SnBr<sub>4</sub> (tetrabromostannane) [P-43m, cubic] | HSE06+D3 | volume 42.0 Å³/atom; vs measured: SnBr4 (P21/c): volume 38.96 Å³/atom (diffraction)